## Ba2N (R-3m)
GGA-PBEsol results
calculated bandgap: 0.00 eV
observed: band gap = 0 eV (metallic, no gap)

## Cs2PtC2 (P-3m1, no. 164), (11-20)-oriented surface, t_film = 8.4 Å
SevenNet-l3i5 (machine-learned potential) results
specific surface energy: 0.14 J m⁻²

## CoPtNi (I4mm, no. 107), (110)-oriented surface, t_film = 5.6 Å
GGA-PBEsol results
vacuum work function: 5.23 eV

## TeSe (C2, no. 5), (100)-oriented surface, t_film = 22.3 Å
HSE06@PBE results
calculated direct band gap: 0.855 eV
observed: bulk Se0.5Te0.5 (alloy, P3121): optical gap = 0.75 eV (approximate, nominal composition, optical absorption)